Simulation summary

We ran PBEsol+D3(BJ) on In3Ga3As5Sb (Pm) and found that its theoretical bandgap is 0.00 eV. When a (010)-cut slab of CoB (about 11 Å thick) is calculated with rSCAN, the DOS within ~0.2 eV of E_F is 0.495 states/eV per atom. We ran DFT-PBE on a boron dopant on a silicon site (next to 4 Si) in ordered Si0.5Ge0.5 (R3m) (1 in 16) and found that its unit-cell edge length a is 3.916 Å, its c is 38.57 Å, its ⟨d⟩ from the doped site to its 4 NNs is 2.128 Å and its relative change in volume per atom is -2.818 %. When RuCuAl4(11-20) surface (R-3m) (6.1 Å film) is calculated with vdW-DF2 (remark: doubtful: it includes the strain energy of another functional's geometry), the surface energy γ is 1.22 J m-2. When Zn3S2Se (Imm2) is calculated with DFT-PBEsol (remark: doubtful: it includes the strain energy of another functional's geometry), the formation enthalpy is -0.67 eV per atom. We ran rev-vdW-DF2 on a neutral molybdenum-on-selenium antisite defect (site 1 of 2) in Mo2SSe2Te (P3m1) (24-atom cell) and found that its theoretical width of the largest electronic gap close to E_F is 0.264 eV and its theoretical HOMO-LUMO energy gap ΔE_HL is 0.000 eV. We ran DFT-PBE on MnP-type PdSi (Pnma) (remark: doubtful: it includes the strain energy of another functional's geometry) and found that its formation enthalpy is -0.53 eV per atom. Measurements on PdSi (Pnma) find a formation enthalpy of -57.7 kJ/mol (298 K). We ran PBE0@PBE on the (001) surface of rock-salt KCl (Fm-3m) (6.2 Å film) and found that its theoretical bandgap is 6.95 eV. When bulk KCl (Fm-3m) is measured, the band gap is 8.5 eV. When HfSiO4(010) surface (Cmmm) (6.5 Å film) is calculated with DFT-PBEsol, the surface energy γ is 1.10 J m-2. We ran DFT-PBEsol on the (111) surface of Cs2IrCl6 (Fm-3m) (5.8 Å film) and found that its DOS within ~0.2 eV of E_F is 0.790 states/eV per atom, its spin polarisation near the Fermi level is -87.63 % and its highest spin moment of any atom is 0.602 Bohr magnetons. When alpha-quartz GeO2 (P3_221) is calculated with DFT (LDA), the mean atomic volume is 12.9 Å^3/atom. Measurements on it find a volume of 13.53 Å³/atom (diffraction). We ran optB88-vdW on a neutral sulfur-on-tungsten antisite defect (next to 6 Se) in ordered WS0.5Se1.5 (Pmn2_1) (24-atom cell) and found that its theoretical HOMO-LUMO energy gap ΔE_HL is 0.000 eV. We ran DFT-PBEsol on a bismuth dopant on a mercury site (site 1 of 2) in ordered Cd0.75Hg0.25Te (P3m1) (25% Bi) and found that its unit-cell edge length a is 4.600 Å, its c is 30.53 Å, its ⟨d⟩ from the doped site to its 4 NNs is 3.063 Å and its relative change in volume per atom is 1.853 %. When a (111)-cut slab of Au (about 9 Å thick, with Mo for the outermost Au) is calculated with revPBE, the workfunction is 4.94 eV. When CaWO4(001) surface (I4_1/a) (5.8 Å film) is calculated with HSE06@PBE, the electron affinity χ is 2.67 eV. We ran MS2 on a two-dimensional crystal of Bi2Te2Se (R-3m) (2 layers) and found that its ionization energy is 5.16 eV.